Relaxed structures from a DFT study of interstitial Mg in GaSb (F-43m)

They can include metastable forms, forms that only their symmetry keeps from distorting, and reference structures, such as a clean host or a free molecule. Many lattices were held, and may come from another functional.

A supercell with the defect (32 Ga, 1 Mg and 32 Sb atoms, charge +2), relaxed in r2SCAN:
65
Lattice="0 12.2716 0 -12.2716 0 0 0 0 12.2716" pbc="T T T"
Ga -3.077 3.093 0.026
Ga -0.025 6.147 0.025
Ga -9.18 9.195 0.023
Ga -6.126 12.248 0.024
Ga -9.122 3.151 0.081
Ga -0.083 12.191 0.082
Sb -4.601 1.535 1.531
Sb -1.544 4.615 1.545
Sb -10.736 7.671 1.531
Sb -4.601 7.671 1.537
Sb -7.659 10.729 1.543
Sb -10.737 1.537 1.562
Sb -7.615 4.656 1.586
Sb -1.586 10.685 1.586
Ga -3.085 0.013 3.085
Ga -6.118 3.054 3.085
Ga -0.025 3.093 3.078
Ga -3.076 6.144 3.076
Ga -9.218 6.153 3.085
Ga -12.257 9.186 3.085
Ga -6.13 9.197 3.074
Ga -9.18 12.248 3.077
Sb -7.671 1.535 4.601
Sb -1.531 1.534 4.601
Sb -10.736 4.6 4.601
Sb -4.602 4.607 4.601
Sb -7.665 7.671 4.601
Sb -1.537 7.671 4.601
Sb -10.737 10.742 4.601
Sb -4.601 10.734 4.601
Ga -6.118 0.014 6.118
Ga -9.178 3.093 6.126
Ga -3.086 3.053 6.117
Ga -6.128 6.144 6.128
Ga -12.257 6.154 6.117
Ga -9.218 9.187 6.118
Ga -3.075 9.196 6.129
Ga -0.024 12.247 6.126
Sb -10.737 1.536 7.639
Sb -1.588 4.657 7.612
Sb -7.615 10.685 7.615
Sb -4.601 1.535 7.671
Sb -7.658 4.614 7.658
Sb -10.737 7.671 7.671
Sb -4.601 7.671 7.665
Sb -1.544 10.727 7.658
Ga -0.084 3.152 9.121
Ga -9.122 12.19 9.121
Ga -6.126 3.093 9.179
Ga -9.179 6.146 9.179
Ga -3.086 6.153 9.217
Ga -6.118 9.186 9.218
Ga -0.024 9.194 9.179
Ga -3.077 12.247 9.179
Mg -10.738 1.535 10.735
Sb -7.64 1.535 10.736
Sb -1.563 1.536 10.737
Sb -10.738 4.634 10.737
Sb -4.601 4.6 10.737
Sb -7.671 7.671 10.737
Sb -1.531 7.671 10.737
Sb -10.737 10.71 10.736
Sb -4.601 10.741 10.737
Ga -6.118 6.154 12.257
Ga -3.085 9.186 12.257

A supercell with the defect (108 Ga, 1 Mg and 108 Sb atoms, charge +2), relaxed in r2SCAN:
217
Lattice="0 18.4074 0 -18.4074 0 0 0 0 18.4074" pbc="T T T"
Ga -6.144 -0.001 0.002
Ga -9.195 3.069 0
Ga -3.089 3.097 0.031
Ga -6.14 6.142 0.006
Ga -0.028 6.156 0.028
Ga -15.338 9.212 0.001
Ga -3.073 9.209 0.006
Ga -12.266 12.267 0.005
Ga -6.141 12.267 -0.002
Ga -0.001 12.263 0.001
Ga -15.312 15.32 0.026
Ga -9.199 15.335 0.005
Ga -12.253 18.381 0.024
Ga -15.258 3.152 0.082
Ga -0.089 18.32 0.087
Sb -10.728 1.534 1.533
Sb -4.613 1.532 1.537
Sb -7.671 4.604 1.536
Sb -16.874 7.68 1.535
Sb -10.73 7.678 1.539
Sb -4.608 7.675 1.537
Sb -13.804 10.737 1.536
Sb -7.671 10.737 1.536
Sb -1.537 10.737 1.537
Sb -16.874 13.794 1.534
Sb -10.734 13.802 1.535
Sb -4.613 13.795 1.541
Sb -13.792 16.86 1.547
Sb -7.67 16.871 1.537
Sb -16.878 1.535 1.566
Sb -1.552 4.62 1.552
Sb -13.748 4.659 1.59
Sb -1.597 16.81 1.596
Ga -3.095 0.018 3.095
Ga -12.246 3.049 3.091
Ga -6.141 3.075 3.074
Ga -0.031 3.098 3.088
Ga -9.2 6.139 3.069
Ga -15.357 6.162 3.092
Ga -3.087 6.156 3.088
Ga -12.269 9.208 3.07
Ga -6.14 9.208 3.071
Ga -0.006 9.209 3.073
Ga -15.333 12.267 3.072
Ga -9.201 12.27 3.07
Ga -3.071 12.267 3.07
Ga -18.389 15.312 3.093
Ga -12.255 15.325 3.082
Ga -6.14 15.337 3.071
Ga -15.314 18.38 3.086
Ga -9.199 18.403 3.072
Sb -13.807 1.535 4.61
Sb -7.671 1.534 4.603
Sb -1.537 1.533 4.613
Sb -16.874 4.603 4.611
Sb -10.73 4.606 4.609
Sb -4.608 4.603 4.609
Sb -13.801 7.679 4.61
Sb -7.671 7.671 4.604
Sb -1.536 7.676 4.609
Sb -16.874 10.738 4.603
Sb -10.737 10.738 4.603
Sb -4.605 10.737 4.605
Sb -13.805 13.802 4.605
Sb -7.671 13.803 4.604
Sb -1.541 13.795 4.611
Sb -16.876 16.873 4.611
Sb -10.735 16.873 4.606
Sb -4.613 16.867 4.613
Ga -6.141 0.002 6.141
Ga -0.002 -0.001 6.144
Ga -15.339 3.07 6.143
Ga -9.2 3.069 6.139
Ga -3.074 3.074 6.141
Ga -12.269 6.139 6.138
Ga -6.139 6.141 6.139
Ga -0.005 6.142 6.14
Ga -15.34 9.209 6.139
Ga -9.202 9.206 6.136
Ga -3.072 9.209 6.14
Ga -12.269 12.27 6.137
Ga -6.137 12.272 6.137
Ga 0.001 12.268 6.14
Ga -15.334 15.335 6.139
Ga -9.201 15.337 6.138
Ga -3.071 15.337 6.14
Ga -12.267 18.403 6.139
Sb -16.873 1.533 7.67
Sb -10.737 1.533 7.669
Sb -4.603 1.533 7.671
Sb -13.803 4.604 7.669
Sb -7.67 4.602 7.669
Sb -1.536 4.603 7.671
Sb -16.873 7.67 7.67
Sb -10.736 7.671 7.669
Sb -4.603 7.671 7.671
Sb -13.804 10.738 7.669
Sb -7.67 10.737 7.67
Sb -1.535 10.738 7.671
Sb -16.874 13.805 7.67
Sb -10.737 13.803 7.669
Sb -4.604 13.803 7.671
Sb -13.804 16.871 7.67
Sb -7.67 16.871 7.671
Sb -1.536 16.87 7.67
Ga -15.338 -0.001 9.196
Ga -9.199 0.002 9.199
Ga -12.264 3.075 9.197
Ga -6.139 3.068 9.199
Ga 0 3.069 9.196
Ga -15.332 6.142 9.198
Ga -9.198 6.141 9.198
Ga -3.069 6.139 9.2
Ga -18.405 9.208 9.199
Ga -12.266 9.209 9.198
Ga -6.135 9.206 9.202
Ga -15.339 12.268 9.199
Ga -9.202 12.272 9.202
Ga -3.07 12.27 9.201
Ga -12.268 15.337 9.199
Ga -6.138 15.337 9.201
Ga -0.004 15.335 9.199
Ga -3.072 18.402 9.199
Sb -13.803 1.533 10.727
Sb -7.669 1.533 10.737
Sb -1.533 1.532 10.729
Sb -16.872 4.602 10.727
Sb -10.729 4.603 10.73
Sb -4.61 4.606 10.73
Sb -13.803 7.677 10.731
Sb -7.669 7.671 10.736
Sb -1.538 7.678 10.73
Sb -16.873 10.738 10.737
Sb -10.735 10.737 10.736
Sb -4.603 10.738 10.737
Sb -13.799 13.796 10.729
Sb -7.669 13.803 10.736
Sb -1.534 13.801 10.735
Sb -16.872 16.872 10.73
Sb -10.728 16.867 10.729
Sb -4.605 16.872 10.735
Ga -12.245 0.019 12.245
Ga -3.092 3.048 12.245
Ga -15.307 3.098 12.25
Ga -18.386 6.161 12.245
Ga -12.248 6.158 12.248
Ga -15.356 15.314 12.246
Ga -9.196 3.075 12.265
Ga -6.137 6.14 12.269
Ga -15.332 9.21 12.265
Ga -9.198 9.209 12.267
Ga -3.069 9.208 12.269
Ga -12.268 12.268 12.268
Ga -6.139 12.268 12.267
Ga -0.005 12.267 12.266
Ga -9.198 15.337 12.269
Ga -3.085 15.321 12.255
Ga -6.139 18.403 12.267
Ga -0.027 18.378 12.254
Sb -1.592 4.66 13.745
Sb -13.748 16.818 13.748
Sb -16.873 1.538 13.771
Sb -10.726 1.533 13.803
Sb -4.611 1.534 13.807
Sb -13.784 4.621 13.785
Sb -7.668 4.604 13.804
Sb -16.873 7.681 13.805
Sb -10.731 7.676 13.804
Sb -4.609 7.679 13.802
Sb -13.803 10.738 13.804
Sb -7.67 10.738 13.805
Sb -1.535 10.737 13.804
Sb -16.873 13.795 13.805
Sb -10.729 13.797 13.8
Sb -4.607 13.799 13.805
Sb -7.67 16.871 13.804
Sb -1.551 16.857 13.792
Ga -9.194 -0.001 15.338
Ga -12.249 3.099 15.306
Ga -6.143 3.07 15.339
Ga -0.086 3.152 15.256
Ga -9.197 6.142 15.332
Ga -15.307 6.157 15.307
Ga -12.265 9.21 15.332
Ga -6.14 9.209 15.34
Ga 0 9.212 15.338
Ga -15.338 12.264 15.338
Ga -9.199 12.268 15.339
Ga -3.073 12.266 15.333
Ga -6.14 15.334 15.334
Ga -0.028 15.318 15.311
Ga -15.258 18.325 15.255
Ga -3.089 18.378 15.313
Ga -3.092 6.161 15.358
Ga -12.246 15.315 15.356
Mg -16.876 1.534 16.873
Sb -13.773 1.537 16.868
Sb -7.669 1.533 16.874
Sb -1.569 1.533 16.876
Sb -16.872 4.638 16.87
Sb -10.727 4.602 16.873
Sb -4.611 4.603 16.875
Sb -13.805 7.68 16.873
Sb -7.67 7.67 16.874
Sb -1.535 7.68 16.874
Sb -16.873 10.737 16.874
Sb -10.737 10.738 16.874
Sb -4.603 10.737 16.874
Sb -13.805 13.796 16.872
Sb -7.67 13.804 16.874
Sb -1.535 13.794 16.875
Sb -16.876 16.841 16.874
Sb -10.728 16.872 16.872
Sb -4.613 16.871 16.877
Ga -12.246 6.161 18.386
Ga -9.199 9.208 18.405
Ga -3.094 15.311 18.389

A supercell with the defect (32 Ga, 1 Mg and 32 Sb atoms, charge +2), relaxed in HSE06 with r2SCAN's correction to the forces for the k-mesh:
65
Lattice="0 12.2056 0 -12.2056 0 0 0 0 12.2056" pbc="T T T"
Ga -3.059 3.075 0.023
Ga -0.024 6.112 0.023
Ga -9.131 9.147 0.023
Ga -6.094 12.183 0.023
Ga -9.068 3.139 0.085
Ga -0.086 12.12 0.086
Sb -10.679 1.527 1.548
Sb -4.577 1.527 1.522
Sb -1.535 4.588 1.535
Sb -10.679 7.63 1.522
Sb -4.576 7.63 1.529
Sb -7.619 10.671 1.534
Sb -7.571 4.635 1.58
Sb -1.582 10.625 1.581
Ga -3.07 0.015 3.07
Ga -6.085 3.038 3.069
Ga -0.023 3.075 3.059
Ga -9.169 6.122 3.069
Ga -3.058 6.11 3.058
Ga -12.191 9.137 3.069
Ga -6.097 9.148 3.057
Ga -9.131 12.183 3.059
Sb -7.631 1.527 4.576
Sb -1.522 1.527 4.576
Sb -10.679 4.575 4.576
Sb -4.577 4.583 4.576
Sb -7.624 7.63 4.576
Sb -1.53 7.63 4.576
Sb -10.679 10.684 4.576
Sb -4.577 10.676 4.576
Ga -6.084 0.015 6.084
Ga -3.07 3.038 6.084
Ga -9.131 3.075 6.094
Ga -12.191 6.122 6.083
Ga -6.097 6.11 6.096
Ga -9.168 9.137 6.084
Ga -3.058 9.148 6.096
Ga -0.023 12.183 6.094
Sb -10.68 1.526 7.604
Sb -4.576 1.527 7.631
Sb -7.618 4.588 7.618
Sb -1.581 4.635 7.571
Sb -10.679 7.629 7.631
Sb -4.577 7.629 7.623
Sb -7.572 10.625 7.572
Sb -1.535 10.671 7.618
Ga -6.094 3.075 9.13
Ga -0.085 3.139 9.067
Ga -9.131 6.112 9.13
Ga -0.023 9.146 9.131
Ga -9.067 12.121 9.067
Ga -3.059 12.183 9.131
Ga -3.07 6.122 9.168
Ga -6.084 9.136 9.168
Mg -10.681 1.525 10.679
Sb -7.604 1.527 10.68
Sb -1.549 1.527 10.679
Sb -10.68 4.603 10.68
Sb -4.577 4.575 10.679
Sb -7.631 7.63 10.679
Sb -1.522 7.63 10.679
Sb -10.679 10.657 10.679
Sb -4.576 10.684 10.679
Ga -6.084 6.122 12.19
Ga -3.07 9.137 12.19

A supercell with the defect (32 Ga, 1 Mg and 32 Sb atoms, charge +2), relaxed in PBEsol with r2SCAN's correction to the forces for the k-mesh:
65
Lattice="0 12.2541 0 -12.2541 0 0 0 0 12.2541" pbc="T T T"
Ga -3.07 3.087 0.025
Ga -0.023 6.134 0.023
Ga -9.168 9.184 0.022
Ga -6.12 12.233 0.02
Ga -9.105 3.151 0.086
Ga -0.088 12.166 0.087
Sb -4.595 1.532 1.527
Sb -1.543 4.609 1.544
Sb -10.721 7.659 1.527
Sb -4.596 7.66 1.536
Sb -7.648 10.715 1.54
Sb -10.724 1.534 1.554
Sb -7.596 4.656 1.59
Sb -1.594 10.659 1.593
Ga -3.083 0.015 3.083
Ga -6.108 3.047 3.082
Ga -0.024 3.087 3.07
Ga -9.206 6.145 3.082
Ga -3.072 6.136 3.071
Ga -12.237 9.171 3.083
Ga -6.122 9.186 3.069
Ga -9.169 12.233 3.068
Sb -7.663 1.532 4.595
Sb -1.527 1.532 4.594
Sb -10.721 4.591 4.595
Sb -4.595 4.6 4.594
Sb -7.654 7.66 4.594
Sb -1.536 7.659 4.596
Sb -10.721 10.728 4.594
Sb -4.595 10.717 4.596
Ga -6.108 0.016 6.108
Ga -3.083 3.046 6.107
Ga -9.166 3.088 6.12
Ga -12.236 6.145 6.108
Ga -6.118 6.137 6.117
Ga -9.207 9.172 6.107
Ga -3.069 9.185 6.121
Ga -0.022 12.232 6.12
Sb -10.722 1.535 7.634
Sb -7.645 4.611 7.645
Sb -1.592 4.657 7.595
Sb -7.598 10.663 7.598
Sb -1.54 10.713 7.648
Sb -4.595 1.532 7.663
Sb -10.722 7.66 7.662
Sb -4.594 7.66 7.654
Ga -0.088 3.152 9.104
Ga -9.104 12.169 9.103
Ga -6.12 3.088 9.166
Ga -9.166 6.136 9.166
Ga -3.082 6.146 9.206
Ga -6.108 9.172 9.207
Ga -0.022 9.184 9.169
Ga -3.07 12.232 9.168
Mg -10.724 1.532 10.72
Sb -7.634 1.534 10.72
Sb -1.557 1.534 10.722
Sb -10.722 4.624 10.721
Sb -4.594 4.591 10.722
Sb -7.662 7.66 10.722
Sb -1.527 7.659 10.721
Sb -10.72 10.699 10.721
Sb -4.595 10.728 10.721
Ga -6.107 6.146 12.237
Ga -3.083 9.17 12.236
